| Compound | Symmetry | Theory | Volume [Å3/atom] | experiment |
|---|---|---|---|---|
| β-KSiH3 | - | r2SCAN+rVV10 | 15.4 | volume = 16.26 Å³/atom (diffraction) |
| intermetallic MgPtGa4 | I4/mcm, #140 | r2SCAN+rVV10 | 17.4 | - |